Calculations on ordered Ga0.5Al0.5P0.75Sb0.25 (R3m) with MACE-MPA-0 (machine-learned potential) yield a formation energy from the elements of -0.38 eV atom⁻¹.
With DFT (r2SCAN), we obtain for SrCa2Ga (P4mm) a D_calc of 2.746 g/cm^3, an avg. NN distance rNN of 3.380 Å, a lattice constant a of 3.839 Å, a c lattice constant of 9.746 Å and a ⟨d⟩ from the Ga site to its 8 NNs of 3.260 Å.
Calculations on Ti5Al2 (C2/m) with HISS yield a calculated Eg of 0.00 eV.
With HISS, we obtain for ordered Mg0.5Hg0.5Te (Pmn2_1) (on the lattice of MgCdTe2) a calculated direct band gap of 1.593 eV.
Calculations on Ag2Au3Zn (P4/mmm) with hybrid DFT (HSE06) yield a formation energy from the elements of -0.13 eV atom⁻¹.
Calculations on ScHf2Pt3 (P4/mmm) with DFT-PBEsol yield an out-of-plane (c-axis) ρλ product of 9.831 10⁻¹⁶ Ω m².
With hybrid DFT (HSE06), we obtain for ordered Ta0.6Nb0.4N (P-6m2) (remark: doubtful: it includes the strain energy of another functional's geometry) a formation energy from the elements of -1.29 eV atom⁻¹.
Calculations on CsRbThPbS4 (P2/m) with hybrid DFT (HSE06) (remark: doubtful: it includes the strain energy of another functional's geometry) yield an excess enthalpy over a mechanical mixture of P2/m Rb2ThPbS4 and P2/m Cs2ThPbS4 of -5.239 meV/atom.
Calculations on ordered Ga0.4Al0.6As0.8P0.2 (R3m) with PET-OMat-S (machine-learned potential) yield a Hill shear modulus of 41.01 GPa, a Hill-averaged Young's modulus of 102.1 GPa, an elastic stiffness c11 of 128.6 GPa, an elastic stiffness c12 of 40.10 GPa, an elastic stiffness c13 of 31.36 GPa and an elastic stiffness c33 of 137.2 GPa.
Calculations on barium yttrium oxide (Fd-3m) (+1.5% biaxial strain in the (110) plane) with revM11 yield a calculated Eg of 9.78 eV.
Calculations on Heusler Fe2GaV (-1.5% biaxial strain in the (001) plane) with PET-MAD-S 1.6 (machine-learned potential) yield a lowest optical phonon frequency at Γ (imaginary shown as negative) of 233.7 cm⁻¹.
Calculations on HfSn3S3Se5 (P3m1) (+1.5% uniaxial strain along [11-20]) with SevenNet-0+D3(BJ) (machine-learned potential) yield an E_strain of 1.258 meV/atom and a uniaxial stress (tension positive) of 1.116 GPa.
With TPSSh, we obtain for ordered Ga0.25Al0.75As0.75Sb0.25 (Cm) a calculated direct band gap of 1.641 eV.
With SevenNet-0+D3(BJ) (machine-learned potential), we obtain for BiSbSTe2 (Cm) a volume per atom of 29.8 A^3/atom.
With PET-MAD-S 1.6 (machine-learned potential), we obtain for Ta5TiN6 (Imm2) (remark: without LO-TO splitting) a highest phonon wavenumber at q = 0 (without LO–TO splitting) of 726 cm⁻¹.
With WC, we obtain for RbLi2As (R-3m) (remark: without LO-TO splitting) a highest phonon wavenumber at q = 0 (without LO–TO splitting) of 442 cm⁻¹.
Calculations on ZrV (P4/nmm) with hybrid DFT (HSE06) yield a volume per atom of 18.2 A^3/atom.
Calculations on rock-salt cadmium sulfide (Fm-3m) (+3% biaxial strain in the (111) plane, other dimensions held) with MACE-MPA-0 (machine-learned potential) yield an E_strain of 17.57 meV/atom and a mean in-plane stress (negative in compression) of 4.204 GPa.
Calculations on La2Cu2Sn (Cmmm) with DFT (LDA) yield a density of states within about 0.2 eV of the Fermi energy of 0.755 states/eV per atom.
With HSE12s, we obtain for ordered W0.5Mo0.5Si (P2_1/m) a calculated Eg of 0.00 eV.
Calculations on LaNi2 (Fd-3m) (on the lattice of LaRh2) with DFT-PBEsol yield a magnetic moment per atom of 0.00 μB per atom.
Calculations on SrScNiAs2 (I-4m2) with hybrid DFT (HSE06) yield a lowest optical phonon frequency at Γ (imaginary shown as negative) of 84.78 cm⁻¹.
With DFT (r2SCAN), we obtain for WTi2Si6 (C222) (on the lattice of WMo2Si6) an avg. NN distance rNN of 2.546 Å and a ⟨d⟩ from the Ti site to its 10 NNs of 2.617 Å.
Calculations on In3GaNSb3 (R3m) with DFT-PBEsol yield a lowest optical phonon frequency at Γ (imaginary shown as negative) of 25.09 cm⁻¹.
Calculations on LaYSc2Ge2O10 (C2) with rVV10 yield a reciprocal of the direction-averaged inverse hole effective mass of 1.098 m_e.
With DFT (r2SCAN), we obtain for A15 trivanadium silicide (-0.8% uniaxial strain along [111]) a volume per atom of 12.8 A^3/atom. In experiments on unstrained V3Si (Pm-3n), the volume is 13.30 Å³/atom (diffraction).
With r2SCAN+D3(BJ), we obtain for SbAs3O2S4 (Cm) (remark: doubtful) an effective mass of electrons of 0.78 m_e.
Calculations on BaSr2CaSe4 (Cmmm) (-1.5% biaxial strain in the (010) plane) with DFT (LDA) yield an E_strain of 5.955 meV/atom and a mean in-plane stress (negative in compression) of -2.116 GPa.
Calculations on ordered Rb2Sr2As0.5P0.5Bi (I4mm) with DFT (r2SCAN) yield a lowest optical phonon frequency at Γ (imaginary shown as negative) of 11.75 cm⁻¹.
With DFT-PBEsol, we obtain for La2GaSi2 (Immm) a B0 of 71 GPa.
Calculations on 4H-SiC (P63mc) (+1.5% shear strain between [0001] and [1-100]) with hybrid DFT (HSE06) (remark: without LO-TO splitting) yield a highest phonon wavenumber at q = 0 (without LO–TO splitting) of 943 cm⁻¹. Experimentally, unstrained SiC (3-layer polytype, F-43m) has a highest zone-centre phonon of 795 cm⁻¹ (Raman).
With PET-MAD-S 1.6 (machine-learned potential), we obtain for Nb6MoW5 (Imm2) a transverse acoustic velocity vT in polycrystalline form of 2.185 km s⁻¹ and a Debye characteristic temperature from elastic data of 284.5 K.